TaTi₃Si₈ (No. 8)
functional: DFT-PBEsol
calculated energy gap: 0.0 eV

BiAlSc₂O₆ (No. 146), keeping the Sc₂TiBiO₆ lattice
functional: DFT-PBEsol
calculated energy gap: 2.5 eV

Ba2GaTaO6 (P4/mmm), +1.2% biaxial strain in the (100) plane
functional: DFT-r2SCAN
calculated energy gap: 1.7 eV

2H-GaCuO₂ (No. 194), under biaxial strain of -0.5% in the (0001) plane
functional: SCAN
calculated energy gap: 1.0 eV
experiment: unstrained GaCuO2 (delafossite): optical gap 3.6 eV (direct absorption edge)

Mn2Ni4ZnGe (C2/m)
functional: SCAN
calculated energy gap: 0.0 eV

SiS₂, two-dimensional (2D) nanosheet, keeping the GeS₂ lattice
functional: DFT-PBEsol
calculated energy gap: 1.6 eV

ordered Cd₀.₅Zn₀.₅S (No. 156), biaxially strained by +2.4% in the (0001) plane, cell otherwise fixed
functional: AM05
calculated energy gap: 1.3 eV

ordered AlSb₀.₅As₀.₅ (No. 160), under biaxial strain of -0.8% in the (0001) plane
functional: DFT-PBE
calculated energy gap: 0.4 eV

Rb2PdC2 (P-3m1)
functional: GW (G0W0@LDA)
remark: doubtful: the result may have an error that comes from the set-up or the analysis
calculated energy gap: 2.4 eV
experiment: optical gap 2.77 eV (at the absorption edge's inflection point, at an unstated temperature, by diffuse reflectance, on a powder)

TiVO4 (Cmmm)
functional: PBE+rVV10L
calculated energy gap: 0.0 eV

Pt₃S₂Se₄ (No. 8)
functional: DFT (LDA)
calculated energy gap: 0.0 eV

TiWCN (P3), at 2.5 GPa
functional: PW91
calculated energy gap: 0.0 eV

2H-SiC, from an initial WZ structure
functional: DFT-PBE
calculated energy gap: 2.3 eV
experiment: band gap 3.3 eV (2H)

Al₂S₃ (No. 9), under biaxial strain of -3% in the (001) plane
functional: PBE0@PBE
calculated energy gap: 4.5 eV
experiment: unstrained Al2S3 (α, P61): band gap 4.1 eV (300 K)

MgI2 (P42/nmc)
functional: DFT-HSE06
calculated energy gap: 4.3 eV

In₂Ni₃Cu (No. 187)
functional: RPBE
calculated energy gap: 0.0 eV

SiSn (P3m1)
functional: HSE06@PBE
calculated energy gap: 0.6 eV

Zn₃GeO₄ (No. 160), under biaxial strain of +1.5% in the (0001) plane
functional: r²SCAN+rVV10
calculated energy gap: 0.5 eV

Co₂Ir (No. 164), +2.4% [0001] uniaxial strain, lateral dimensions fixed
functional: DFT-r2SCAN
remark: not the ground state
calculated energy gap: 0.0 eV

HfLaNO₂ (No. 51)
functional: DFT-r2SCAN
calculated energy gap: 1.7 eV
experiment: HfLaNO2 (Pnma): band gap 3.35 eV

ordered In₀.₅Al₀.₅N (No. 156), +2.25% [11̄00] uniaxial strain
functional: HSE06@PBE
calculated energy gap: 2.0 eV
experiment: In0.5Al0.5N (alloy, wurtzite, P63mc): optical gap 2.56 eV (film, sputtered on sapphire, degenerate n-type 10^20-10^21 cm-3, Burstein-Moss shifted)

ordered InP₀.₅As₀.₅ (No. 115), under 0.5 GPa
functional: DFT-HSE06
calculated energy gap: 1.0 eV

ZnCdMgO₃ (No. 156), +3% [0001] uniaxial strain
functional: GW (G0W0@PBE)
calculated energy gap: 1.0 eV

NbO₂ (No. 141)
functional: revTPSS
calculated energy gap: 0.0 eV
experiment: NbO2 (I41/a): band gap 0.88 eV